Task: estimate the DFT (r2SCAN) result for cubic Mn2CoAl [F-43m] (biaxially strained by +3% in the (110) plane) (remark: doubtful: the run may have ended in a false, metastable or unconverged electronic or spin state).
Answer: maximum spin magnetic moment on a single atom 3.692 μ_B

Q: What does hybrid DFT (HSE06) give for alpha-MoCl3 [C2/m]?
A: The maximum spin magnetic moment on a single atom is 2.240 μ_B.

Task: estimate the hybrid DFT (HSE06) result for monoclinic Fe2As2O7 [C2/m] (at the lattice parameters of Fe2P2O7).
Answer: maximum spin magnetic moment on a single atom 3.661 μ_B

Q: What does DFT (LDA) give for cubic YCrF6 [Fm-3m]?
A: The maximum spin magnetic moment on a single atom is 2.764 μ_B.

Q: What does HSE12s give for orthorhombic MgLaMn2Al [F222] (remark: doubtful: this method may have relaxed the cell to another structure than the given one)?
A: The maximum spin magnetic moment on a single atom is 4.705 μ_B.

Q: What does PBEsol+SOC give for monoclinic OsHCl6 [C2/m] (at a pressure of 2 GPa)?
A: The maximum spin magnetic moment on a single atom is 1.342 μ_B and the magnitude of the largest atomic orbital magnetic moment is 0.059 μ_B.

Q: What does DFT (r2SCAN) give for Mn4S3Se [Cm] (on the lattice of Cd4S3Se)?
A: The maximum spin magnetic moment on a single atom is 4.594 μ_B.

Q: What does HISS give for trigonal ReWSe2Te2 [P3m1]?
A: The maximum spin magnetic moment on a single atom is 1.001 μ_B.

Task: estimate the vdW-DF2 result for MnTiF6 [P-1].
Answer: maximum spin magnetic moment on a single atom 4.484 μ_B

Task: estimate the hybrid DFT (HSE06) result for monoclinic CeZrPd2Sb2 [C2/m] (uniaxially strained by +3% along [11-20], zero transverse strain).
Answer: maximum spin magnetic moment on a single atom 0.996 μ_B

Q: What does DFT (r2SCAN) give for rhombohedral Li2ReCl6 [R-3]?
A: The maximum spin magnetic moment on a single atom is 1.903 μ_B.

Task: estimate the HISS result for rhombohedral LaFeO3 [R-3c] (at 5 GPa).
Answer: maximum spin magnetic moment on a single atom 4.230 μ_B
When LaFeO3 (Pnma) at ambient pressure is measured, the ordered moment is 4 μB (for Fe, 290 K, neutron powder diffraction).

Task: estimate the hybrid DFT (HSE06) result for tetragonal K2MoF5 [P4/mmm] (remark: not the ground state; doubtful: two programs disagree under PBEsol).
Answer: maximum spin magnetic moment on a single atom 1.946 μ_B

Q: What does PBEsol+U give for tetragonal Li3UO4 [I4/mmm]?
A: The maximum spin magnetic moment on a single atom is 0.812 μ_B.

Q: What does optB88-vdW give for MgNiO2 [Pmmm]?
A: The maximum spin magnetic moment on a single atom is 1.261 μ_B.

Q: What does HSE06+D3(BJ) give for CeHCl2 [P63/mmc]?
A: The maximum spin magnetic moment on a single atom is 0.915 μ_B.

Task: estimate the TASK result for trigonal VInSbF6 [P3].
Answer: maximum spin magnetic moment on a single atom 2.786 μ_B

Task: estimate the DFT (r2SCAN) result for tetragonal K2FeGeTe4 [I-42m] (uniaxial [001] strain of -1%).
Answer: maximum spin magnetic moment on a single atom 3.503 μ_B, E(ε) − E(0) 0.586 meV per atom and uniaxial stress (+ tensile, − compressive) -0.572 GPa

Task: estimate the SCAN+rVV10 result for K2MnCl5Br [I4mm].
Answer: maximum spin magnetic moment on a single atom 2.969 μ_B

Q: What does hybrid DFT (HSE06) give for trigonal CaMn2As2 [P-3m1] ((0001)-plane biaxial strain: +3%, cell clamped out of plane) (remark: not the ground state)?
A: The maximum spin magnetic moment on a single atom is 4.636 μ_B, the E(ε) − E(0) is 18.32 meV per atom and the average in-plane stress (tensile positive) is 3.969 GPa.

Task: estimate the hybrid DFT (HSE06) result for monoclinic Cu2NiSiO4 [P2/m] (uniaxial [001] strain of +1.6%).
Answer: maximum spin magnetic moment on a single atom 1.711 μ_B, E(ε) − E(0) 2.225 meV per atom and uniaxial stress (+ tensile, − compressive) 4.493 GPa

Q: What does hybrid DFT (HSE06) give for orthorhombic CaMn2NP [Cmcm]?
A: The maximum spin magnetic moment on a single atom is 2.841 μ_B.

Q: What does DFT (LDA) give for tetragonal CoGa2Se4 [I-42m] (at the lattice parameters of MnGa2Se4)?
A: The maximum spin magnetic moment on a single atom is 1.941 μ_B.

Q: What does hybrid DFT (HSE06) give for tetragonal Ba3Ti2S6 [I4/mmm] (biaxially strained by +1% in the (001) plane)?
A: The maximum spin magnetic moment on a single atom is 0.834 μ_B.

Task: estimate the hybrid DFT (HSE06) result for rhombohedral NiPtF6 [R-3] (biaxially strained by -0.75% in the (10-10) plane).
Answer: maximum spin magnetic moment on a single atom 1.802 μ_B, E(ε) − E(0) 0.402 meV per atom and average in-plane stress (tensile positive) -0.683 GPa

Task: estimate the DFT-PBEsol result for orthorhombic MnTe [Cmc21].
Answer: maximum spin magnetic moment on a single atom 4.124 μ_B
Experimentally, MnTe (NiAs type, P63/mmc) has an ordered moment of 5 μB (for Mn).

Q: What does optB88-vdW give for monoclinic MgCdVO4 [Cm]?
A: The maximum spin magnetic moment on a single atom is 0.988 μ_B.

Q: What does N12 give for triclinic AgMnInS3 [P1]?
A: The maximum spin magnetic moment on a single atom is 3.951 μ_B.

Q: What does MS2 give for trigonal LiRuF6 [P312]?
A: The maximum spin magnetic moment on a single atom is 2.124 μ_B.

Q: What does AM05 give for trigonal SrMoF6 [P312] ((11-20)-plane biaxial strain: +1.6%, cell clamped out of plane)?
A: The maximum spin magnetic moment on a single atom is 1.637 μ_B, the E(ε) − E(0) is 2.264 meV per atom and the average in-plane stress (tensile positive) is 1.354 GPa.

Q: What does mTASK give for trigonal HfMn2O6 [P-31m] (remark: not the ground state)?
A: The maximum spin magnetic moment on a single atom is 3.117 μ_B.

Task: estimate the DFT (LDA) result for monoclinic CaMnS2O8 [C2/m].
Answer: maximum spin magnetic moment on a single atom 4.821 μ_B